{"formula": "TlF", "sg": "P2_13", "xc": "HSE06", "calculated band gap [eV]": 3.76}
{"formula": "NH4FeCl3", "sg": "Cm", "xc": "r2SCAN", "calculated band gap [eV]": 0.47}
{"formula": "OsMn3Sc2", "sg": "P6_3/mmc", "xc": "r2SCAN", "calculated band gap [eV]": 0.00}
{"formula": "B2 RbF", "xc": "G0W0 with spin-orbit coupling", "calculated band gap [eV]": 10.75, "experiment": "RbF (rock salt, Fm-3m): band gap 10.3 eV (mostly low-temperature values)"}
{"formula": "TaMn2As2F3", "sg": "Amm2", "xc": "HSE06", "calculated band gap [eV]": 0.00}
{"formula": "GdNb2Mo2H5", "sg": "I4/mmm", "xc": "r2SCAN", "calculated band gap [eV]": 0.00}
{"formula": "Sb2O3", "sg": "Pccn", "xc": "an optimally tuned hybrid with spin-orbit coupling", "calculated band gap [eV]": 3.33, "experiment": "optical gap 3.32 eV (taking the transition as direct, at an unstated temperature, by diffuse reflectance, on a powder)"}
{"formula": "rocksalt-derived NbMg2N3", "sg": "C2/m", "xc": "HSE06", "calculated band gap [eV]": 1.78}
{"formula": "AgGaCl4", "sg": "P-1", "xc": "HSE06", "calculated band gap [eV]": 4.50}
{"formula": "MnF2", "sg": "P-31m", "xc": "r²SCANh", "calculated band gap [eV]": 4.05, "experiment": "MnF2 (phase not stated): band gap 9.9 eV (polymorph uncertain)"}
{"formula": "YMn6AlGe5", "sg": "P-6m2", "xc": "r2SCAN", "calculated band gap [eV]": 0.00}
{"formula": "Sc7As3", "sg": "P6_3mc", "xc": "PBE", "calculated band gap [eV]": 0.00}